{"compound": "B1 Ga2 In1 P4", "space_group": "Pm", "method": "HSE06", "formation enthalpy [eV/atom]": -0.27}
{"compound": "Fr2ThI6", "space_group": "P-3m1", "method": "GAM", "volume per atom [Å3/atom]": 53.3}
{"compound": "trinickel phosphide", "space_group": "P1", "system": "S atom occupying a P lattice site (SP), 1 in every 8 substituted", "method": "HSE06", "remark": "doubtful: the average over energy may be far from the value at the Fermi level itself, and can even change the other way", "mean density of states in a window of roughly ±0.4 eV centred on EF [states/eV per atom]": 0.363}
{"compound": "Ge1 Si1 Ti2 Zr2", "space_group": "P4mm", "system": "neutral Ar at an interstitial site (Arᵢ), 24-atom cell, chemical potentials of the pure elements", "method": "LAK", "remark": "doubtful: it includes the strain energy of another functional's geometry", "ΔEf [eV]": 8.11}
{"compound": "Co7Si", "space_group": "Fm-3m", "system": "Ge substituting for Si, 1 in 4", "method": "SevenNet-0 (machine-learned potential)", "substitutional energy [eV]": 0.65}
{"compound": "PdZnIn4", "space_group": "P4/mmm", "system": "(101) surface, 14.8 Å film", "method": "EV93", "mean density of states in a window of roughly ±0.2 eV centred on EF [states/eV per atom]": 0.422}
{"compound": "C1 Ge4 Si11", "space_group": "Pm", "system": "neutral Si vacancy (VSi) (site 8 of 11), 32-atom host supercell", "method": "r2SCAN", "largest displacement magnitude among host-lattice atoms [Å]": 0.408}
{"compound": "Ge5 Sn1 Y8", "space_group": "I4̄", "system": "Sb atom occupying a Ge lattice site (SbGe) (site 1 of 2), 1 in every 10 substituted", "method": "LDA", "remark": "doubtful: it includes the strain energy of another functional's geometry", "substitutional energy [eV]": -0.42}
{"compound": "MgTiCuIn", "system": "(110) film, about 11 Å thick, with Ga for the outermost In", "method": "HSE06", "mean density of states in a window of roughly ±0.2 eV centred on EF [states/eV per atom]": 0.360, "spin polarization near EF [%]": 8.52, "maximum atom-resolved spin moment [μB]": 1.098}
{"compound": "Ni5 Pd7", "system": "(100)-oriented slab, approximately 11 Å thick, with Co on the outermost Ni sites", "method": "r2SCAN", "net magnetic moment μ [μB/atom]": 0.68}
{"compound": "Ni8 P1(100) surface", "space_group": "I4/mmm", "system": "t_film = 10.9 Å", "method": "HSE06", "remark": "doubtful", "workfunction [eV]": 4.07}
{"compound": "Ag1 Cu2 P1 S4", "space_group": "Pmn2₁", "system": "Au atom occupying a P lattice site (AuP), 1 in every 4 substituted", "method": "optB88-vdW", "remark": "doubtful: it includes the strain energy of another functional's geometry", "substitutional energy [eV]": 2.63}
{"compound": "tetragonal STO", "space_group": "I4/mcm", "system": "Mg atom occupying a Sr lattice site (MgSr), 1 in every 8 substituted", "experimental value": "undoped SrTiO3 (perovskite, I4/mcm): band gap = 3.26 eV (single crystal, 3 K, optical absorption)", "method": "r2SCAN+rVV10", "calculated largest gap near EF [eV]": 2.528, "calculated E_gap (HOMO-LUMO) [eV]": 2.528}
{"compound": "C4 Cr1 O4 V7", "space_group": "Cm", "method": "PBEsol", "remark": "doubtful: the reference from which the result counts may be unsound", "V₂CO–Cr₂CO mixing energy (P63/mmc endmembers as reference) [meV per atom]": -2.697}
{"compound": "InGaZnO4", "space_group": "R3m", "system": "Ta substituting for Zn, 1 in 4", "experimental value": "undoped InGaZnO4 (R-3m): band gap = 3.5 eV (single crystal)", "method": "HSE06", "calculated largest gap near EF [eV]": 2.321, "calculated E_gap (HOMO-LUMO) [eV]": 0.000}
{"compound": "Ni1 Sn5 Y3(101̄0) surface", "space_group": "P6̄2m", "system": "t_film = 6.6 Å", "method": "SG4", "remark": "doubtful: it includes the strain energy of another functional's geometry", "surface energy γ [J/m²]": 0.74}
{"compound": "Sr2Pd2Ga", "space_group": "Immm", "system": "(100) surface, 6.5 Å film", "method": "LDA", "surface energy γ [J/m²]": 1.02}
{"compound": "Mg1 N4 Nb2 Sc1", "space_group": "P2/m", "system": "neutral Sc-on-Mg antisite (ScMg), 32-atom host supercell", "method": "vdW-DF-C09", "mean density of states in a window of roughly ±0.4 eV centred on EF [states/eV per atom]": 0.320}
{"compound": "Cu2 Rh1 Se4", "space_group": "P2/m", "system": "Cl atom occupying a Se lattice site (ClSe) (next to 2 Cu and 2 Rh), 1 in every 16 substituted", "method": "HSE06", "mean density of states in a window of roughly ±0.4 eV centred on EF [states/eV per atom]": 0.270}
{"compound": "Au2 N1 Sr4(001) surface", "space_group": "I4/mmm", "system": "t_film = 15.7 Å", "method": "r2SCAN+SOC", "remark": "doubtful: it includes the strain energy of another functional's geometry", "surface energy γ [J/m²]": 0.42}
{"compound": "Ge1 I3 Tl1(010) surface", "space_group": "Pnma", "system": "t_film = 6.5 Å", "method": "PBEsol", "CBM depth below vacuum [eV]": 3.92}
{"compound": "O6 Ru1 Te1 Tl1", "space_group": "P312", "system": "neutral Cu at an interstitial site (Cuᵢ), 27-atom host supercell", "method": "PBEsol", "mean density of states in a window of roughly ±0.4 eV centred on EF [states/eV per atom]": 0.460, "spin polarization near EF [%]": -22.69, "M_tot per cell [μB]": 3.235, "maximum atom-resolved spin moment [μB]": 0.797}
{"compound": "InSiTeS2", "system": "sheet", "method": "HSEsol", "direction-averaged hole mass mh (harmonic mean) [m₀]": 0.646}
{"compound": "CrGa4", "space_group": "R-3m", "system": "Ti substituting for Cr, 1 in 5", "method": "PET-OMat-S (machine-learned potential)", "substitutional energy [eV]": 0.55}